Within SevenNet-0 (machine-learned potential), ordered ZnSn0.5Ge0.5O3 (space group R3) is found to have an average volume per atom of 11 Å³ per atom.

Cu3PTe4 (space group I-42m) ((100)-plane biaxial strain: +2%) was studied in DFT (r2SCAN), where its c equals 11.88 Å, its density equals 5.844 g/cc, its average nearest-neighbor distance ⟨dNN⟩ equals 2.555 Å, its minimum distance from Te to its nearest neighbors equals 2.545 Å, its longest Te–X distance (X = first-shell neighbor) equals 2.593 Å and its relative change in the (100) interplanar spacing equals -2.343 %.

tetrataenite (FeNi) ((001)-plane biaxial strain: +1%) was studied in DFT (r2SCAN), where its average volume per atom equals 11 Å³ per atom. Experimentally, unstrained FeNi (P4/mmm) has a volume of 11.49 Å³/atom (diffraction).

Se (space group P3121) was studied in DFT (LDA), where its average volume per atom equals 23 Å³ per atom. As measured, Se (P3121) has a volume of 27.26 Å³/atom (diffraction).

Mg5ZnO6 (space group C2/m) (-1.2% uniaxial strain along [100]) was studied in DFT-PBEsol, where its longest Zn–X distance (X = first-shell neighbor) equals 2.143 Å and its ⟨ε⊥⟩ equals 0.316 %.

Within PET-OMAD-S (machine-learned potential), AsBGaSb (space group R3m) is found to have a lowest zone-centre optic mode frequency (negative when imaginary) of 67.92 cm-1.

InN6Sc5 (space group Cm) was studied in DFT-PBE, where its electron effective mass equals 0.55 m_e.

AgCsO (space group Cmcm) was studied in DFT-PBEsol (remark: without LO-TO splitting), where its highest-frequency Γ mode without LO–TO splitting equals 520 cm-1.